With BEEF-vdW, we obtain for tetragonal La-Pt-In compound LaPtIn3 (No. 107) (remark: without LO-TO splitting) a highest zone-center phonon of 177 cm-1.

Calculations on orthorhombic Ta-Nb compound TaNb5 (No. 65) with r²SCAN yield a density of 9.910 g/cm³, a mean distance to the nearest neighbour of 2.851 Å, a lattice constant a of 4.677 Å, a lattice constant b of 9.919 Å, a lattice constant c of 4.664 Å and a mean distance from the Nb site to its 8 nearest neighbours of 2.860 Å.

With DFT-LDA, we obtain for rhombohedral GeSi6C (No. 160) (under 10 GPa) a volume of 16.4 Å³/atom.

Calculations on monoclinic CdHg3SSeTe2 (No. 8) with GGA-PBEsol yield a formation energy of -0.23 eV/atom.

With SG4, we obtain for AlB4P3As2 (R3m) (at 6 GPa) a volume of 13.2 Å³/atom.

With GGA-PBEsol, we obtain for monoclinic Tl3InP2Sb2 (No. 5) a lowest optical phonon at the zone centre (negative if imaginary) of 27.36 cm⁻¹.

With GGA-PBEsol, we obtain for tetragonal Y-Ag-Al compound Y3Ag2Al (No. 123) (remark: without LO-TO splitting) a highest zone-center phonon of 235 cm-1.

With r²SCAN, we obtain for monoclinic La-Y-Ir-Al compound LaYIr2Al (No. 5) a volume of 21.2 Å³/atom.

With DFT-LDA, we obtain for cubic Mg-Y-Au-Ga compound MgYAuGa (No. 216) a density of states within about 0.2 eV of the Fermi level of 0.299 states/eV per atom and a mean Fermi velocity of 8.978 10⁵ m/s.

With GGA-PBEsol, we obtain for monoclinic lead oxide Pb2O3 (No. 14) (under 4 GPa) (remark: doubtful) a static dielectric constant of 30.5. As measured, Pb2O3 (P21/c) at ambient pressure has a static permittivity of 15 (powder, 300 K, dielectric measurement).

With HSE, we obtain for orthorhombic KRbMg2Ag2Te4 (No. 21) a theoretical band gap of 2.24 eV.

With DD-RSH-CAM, we obtain for trigonal CsRbTeF6 (No. 143) a theoretical band gap of 9.00 eV.